Simulation summary

Within SevenNet-0+D3(BJ) (machine-learned potential), Mg2CdZnS4 (space group P3m1) is found to have a shear modulus (Hill average) of 19.23 GPa, a Young's modulus (Hill average) of 52.24 GPa, an elastic constant C11 of 89.21 GPa, an elastic constant C12 of 50.63 GPa, an elastic constant C13 of 44.43 GPa and an elastic constant C33 of 96.41 GPa.

Within MACE-MPA-0 (machine-learned potential), monoclinic Ge3N8Si3 (space group Cc, monoclinic) is found to have a shear modulus (Hill average) of 100.6 GPa and a Young's modulus (Hill average) of 255.2 GPa.

Within PET-OMAD-S (machine-learned potential), cubic RhRu3 (space group Pm-3m, cubic) is found to have a shear modulus (Hill average) of 209.6 GPa, a Young's modulus (Hill average) of 513.0 GPa, a highest zone-centre vibration of the computed cell of 183.2 cm⁻¹, an energy of mixing from Ru and Rh in the Fm-3m structure of 8.700 meV/atom, a Poisson's ratio (Hill average) of 0.224 and a longitudinal speed of sound in a polycrystal of 6.837 km/s.

monoclinic Bi2Ni3Sn2 (space group C2/m, monoclinic) was studied in PET-OMat-S (machine-learned potential), where its shear modulus (Hill average) equals 30.99 GPa and its Young's modulus (Hill average) equals 83.04 GPa.

tetragonal FeNi2 (space group I4/mmm, tetragonal) was studied in MEAM (force field), where its shear modulus (Hill average) equals 70.00 GPa, its Young's modulus (Hill average) equals 185.7 GPa, its elastic constant C11 equals 347.1 GPa, its elastic constant C12 equals 78.79 GPa, its elastic constant C13 equals 109.3 GPa and its elastic constant C33 equals 311.4 GPa.

Within PET-OMat-S+D3(BJ) (machine-learned potential), monoclinic AsNbP (space group C2/m, monoclinic) is found to have a shear modulus (Hill average) of 79.45 GPa and a Young's modulus (Hill average) of 197.9 GPa.

Within DFT (LDA), orthorhombic CdHg3S2Te2 (space group Cmm2, orthorhombic) is found to have a shear modulus (Hill average) of 12.84 GPa, a Young's modulus (Hill average) of 35.68 GPa, a highest zone-centre vibration of the computed cell of 255.1 cm⁻¹, a Poisson's ratio (Hill average) of 0.390, a longitudinal speed of sound in a polycrystal of 3.100 km/s and a transverse speed of sound in a polycrystal of 1.317 km/s.

monoclinic Cd4Mg3 (space group C2/m, monoclinic) was studied in PET-OMat-S (machine-learned potential), where its shear modulus (Hill average) equals 12.07 GPa, its Young's modulus (Hill average) equals 32.96 GPa and its highest zone-centre vibration of the computed cell equals 211.9 cm⁻¹.

orthorhombic Al5GaIn2 (space group Fmmm, orthorhombic) was studied in PET-OMat-S (machine-learned potential), where its shear modulus (Hill average) equals 9.66 GPa, its Young's modulus (Hill average) equals 27.18 GPa and its highest zone-centre vibration of the computed cell equals 267.6 cm⁻¹.

monoclinic AlInO3 (space group C2/m, monoclinic) was studied in SevenNet-0+D3(BJ) (machine-learned potential), where its shear modulus (Hill average) equals 60.66 GPa, its Young's modulus (Hill average) equals 159.8 GPa, its Poisson's ratio (Hill average) equals 0.317, its longitudinal speed of sound in a polycrystal equals 6.561 km/s, its transverse speed of sound in a polycrystal equals 3.397 km/s and its elastic Debye temperature equals 494.6 K.

Within PET-MAD-S 1.6 (machine-learned potential), monoclinic Mg3N8Si2Sn2Zn (space group C2, monoclinic) is found to have a shear modulus (Hill average) of 87.12 GPa, a Young's modulus (Hill average) of 220.2 GPa, a highest zone-centre vibration of the computed cell of 813.1 cm⁻¹, an energy of mixing from Mg2SnSiN4 and Zn2SnSiN4 in the I-4 structure of -1.110 meV/atom, a Poisson's ratio (Hill average) of 0.264 and a longitudinal speed of sound in a polycrystal of 7.624 km/s.

Within optB88-vdW, rhombohedral Ge4Se3Te (space group R3m, rhombohedral) is found to have a shear modulus (Hill average) of 22.66 GPa, a Young's modulus (Hill average) of 56.77 GPa, an elastic constant C11 of 89.31 GPa, an elastic constant C12 of 25.15 GPa, an elastic constant C13 of 25.80 GPa and an elastic constant C33 of 39.45 GPa.

cubic AgHg3Li12 (space group Pm-3m, cubic) was studied in SevenNet-l3i5 (machine-learned potential), where its shear modulus (Hill average) equals 6.95 GPa, its Young's modulus (Hill average) equals 18.81 GPa, its highest zone-centre vibration of the computed cell equals 321.5 cm⁻¹, its energy of mixing from HgLi3 and AgLi3 in the Fm-3m structure equals 4.549 meV/atom and its Poisson's ratio (Hill average) equals 0.352.

Within MACE-MPA-0 (machine-learned potential), monoclinic LaNb2O8Y (space group P2, monoclinic) is found to have a shear modulus (Hill average) of 55.18 GPa, a Young's modulus (Hill average) of 145.8 GPa, a highest zone-centre vibration of the computed cell of 750.4 cm⁻¹, an energy of mixing from YNbO4 and LaNbO4 in the P2/c structure of 9.030 meV/atom, a Poisson's ratio (Hill average) of 0.322 and a longitudinal speed of sound in a polycrystal of 6.132 km/s.

Within MACE-MPA-0 (machine-learned potential), tetragonal HfN3NbTi (space group I4mm, tetragonal) is found to have a shear modulus (Hill average) of 109.7 GPa, a Young's modulus (Hill average) of 289.8 GPa, an elastic constant C11 of 461.0 GPa, an elastic constant C12 of 255.0 GPa, an elastic constant C13 of 162.1 GPa and an elastic constant C33 of 379.3 GPa.

Within SevenNet-0 (machine-learned potential), cubic antiperovskite Ca3GeO (space group Pm-3m, cubic) is found to have a shear modulus (Hill average) of 32.97 GPa, a Young's modulus (Hill average) of 83.23 GPa, an elastic constant C11 of 101.7 GPa, an elastic constant C12 of 36.58 GPa, an elastic constant C44 of 33.24 GPa and a Poisson's ratio (Hill average) of 0.262.

tetragonal CoFe2Ni (space group I-4m2, tetragonal) was studied in MEAM (force field), where its shear modulus (Hill average) equals 67.26 GPa, its Young's modulus (Hill average) equals 181.2 GPa, its elastic constant C11 equals 246.3 GPa, its elastic constant C12 equals 181.2 GPa, its elastic constant C13 equals 167.8 GPa and its elastic constant C33 equals 247.7 GPa.

monoclinic C2MoN2Ti6W (space group C2, monoclinic) was studied in PET-MAD-S 1.6 (machine-learned potential), where its shear modulus (Hill average) equals 108.1 GPa, its Young's modulus (Hill average) equals 274.8 GPa, its highest zone-centre vibration of the computed cell equals 713.3 cm⁻¹ and its energy of mixing from Ti3WCN and Ti3MoCN in the Imm2 structure equals -2.919 meV/atom.

orthorhombic AlAs2Ga4P3 (space group Imm2, orthorhombic) was studied in PET-MAD-S 1.6+D3(BJ) (machine-learned potential), where its shear modulus (Hill average) equals 45.72 GPa and its Young's modulus (Hill average) equals 113.9 GPa.

monoclinic Al6MoTi (space group C2/m, monoclinic) was studied in PET-OMAD-S (machine-learned potential), where its shear modulus (Hill average) equals 80.03 GPa, its Young's modulus (Hill average) equals 197.0 GPa, its Poisson's ratio (Hill average) equals 0.231, its longitudinal speed of sound in a polycrystal equals 7.374 km/s, its transverse speed of sound in a polycrystal equals 4.363 km/s and its elastic Debye temperature equals 582.2 K.

orthorhombic Sb2Te3 (antimony(III) telluride) (space group Pnma, orthorhombic) was studied in PET-OMat-S+D3(BJ) (machine-learned potential), where its shear modulus (Hill average) equals 9.99 GPa, its Young's modulus (Hill average) equals 26.80 GPa and its Poisson's ratio (Hill average) equals 0.341. Experimentally, Sb2Te3 (R-3m) has a shear modulus of 18 GPa (polycrystal, 300 K, resonant ultrasound) and a Young's modulus of 45 GPa (polycrystal, 300 K, resonant ultrasound).

Within SevenNet-l3i5 (machine-learned potential), monoclinic Hf3Si8Ti5 (space group Pm, monoclinic) is found to have a shear modulus (Hill average) of 78.21 GPa, a Young's modulus (Hill average) of 199.5 GPa and a Poisson's ratio (Hill average) of 0.276.

Within SevenNet-0+D3(BJ) (machine-learned potential), rhombohedral In3O6Sc (space group R3, rhombohedral) is found to have a shear modulus (Hill average) of 57.00 GPa, a Young's modulus (Hill average) of 152.9 GPa, an elastic constant C11 of 260.9 GPa, an elastic constant C12 of 146.1 GPa, an elastic constant C13 of 114.9 GPa and an elastic constant C33 of 197.4 GPa.

Within PET-OMAD-S+D3(BJ) (machine-learned potential), hexagonal Ag3AsCa3PSb (space group P-6, hexagonal) is found to have a shear modulus (Hill average) of 43.60 GPa, a Young's modulus (Hill average) of 109.4 GPa, a highest zone-centre vibration of the computed cell of 263.7 cm⁻¹ and an energy of mixing from Ca3Ag3P2As and Ca3Ag3Sb2As in the P31m structure of 9.274 meV/atom.

Within PET-MAD-S 1.6 (machine-learned potential), TaNb2CN2 (space group Imm2) is found to have a shear modulus (Hill average) of 126.2 GPa and a Young's modulus (Hill average) of 329.6 GPa.

Within PET-MAD-S 1.6 (machine-learned potential), monoclinic CdS2SeTeZn3 (space group Cm, monoclinic) is found to have a shear modulus (Hill average) of 23.94 GPa, a Young's modulus (Hill average) of 63.10 GPa, a highest zone-centre vibration of the computed cell of 290.9 cm⁻¹, an energy of mixing from Cd4S2SeTe and Zn4S2SeTe in the Pm structure of 17.01 meV/atom, a Poisson's ratio (Hill average) of 0.318 and a longitudinal speed of sound in a polycrystal of 4.225 km/s.

Within SevenNet-0 (machine-learned potential), tetragonal GeMnSn (space group P4/nmm, tetragonal) (remark: not the ground state) is found to have a shear modulus (Hill average) of 18.29 GPa, a Young's modulus (Hill average) of 50.39 GPa, an elastic constant C11 of 103.7 GPa, an elastic constant C12 of 54.95 GPa, an elastic constant C13 of 38.67 GPa and an elastic constant C33 of 145.4 GPa.

AsSbSTe2 (space group C2/m) was studied in SevenNet-l3i5+D3(BJ) (machine-learned potential), where its shear modulus (Hill average) equals 15.74 GPa, its Young's modulus (Hill average) equals 41.03 GPa, its highest zone-centre vibration of the computed cell equals 275.7 cm⁻¹ and its Poisson's ratio (Hill average) equals 0.304.

Within MACE-MPA-0 (machine-learned potential), hexagonal CaMg4Sr (space group P6_3mc, hexagonal) is found to have a shear modulus (Hill average) of 17.01 GPa, a Young's modulus (Hill average) of 42.38 GPa, a highest zone-centre vibration of the computed cell of 239.3 cm⁻¹, an energy of mixing from CaMg2 and SrMg2 in the P63/mmc structure of 0.106 meV/atom, a Poisson's ratio (Hill average) of 0.246 and a longitudinal speed of sound in a polycrystal of 4.921 km/s.

rhombohedral AlLa2O6Sc (space group R-3, rhombohedral) was studied in MACE-MPA-0 (machine-learned potential), where its shear modulus (Hill average) equals 69.46 GPa, its Young's modulus (Hill average) equals 183.9 GPa and its highest zone-centre vibration of the computed cell equals 677.9 cm⁻¹.

rhombohedral C2NbSc (space group R-3m, rhombohedral) was studied in SevenNet-l3i5 (machine-learned potential), where its shear modulus (Hill average) equals 148.9 GPa, its Young's modulus (Hill average) equals 359.8 GPa, its elastic constant C11 equals 410.1 GPa, its elastic constant C12 equals 101.7 GPa, its elastic constant C13 equals 107.6 GPa and its elastic constant C33 equals 397.6 GPa.

orthorhombic O8ScTa2V (space group Imm2, orthorhombic) was studied in MACE-MPA-0 (machine-learned potential), where its shear modulus (Hill average) equals 89.59 GPa, its Young's modulus (Hill average) equals 233.8 GPa, its highest zone-centre vibration of the computed cell equals 801.9 cm⁻¹, its energy of mixing from VTaO4 and ScTaO4 in the I41md structure equals -1.112 meV/atom, its Poisson's ratio (Hill average) equals 0.305 and its longitudinal speed of sound in a polycrystal equals 6.842 km/s.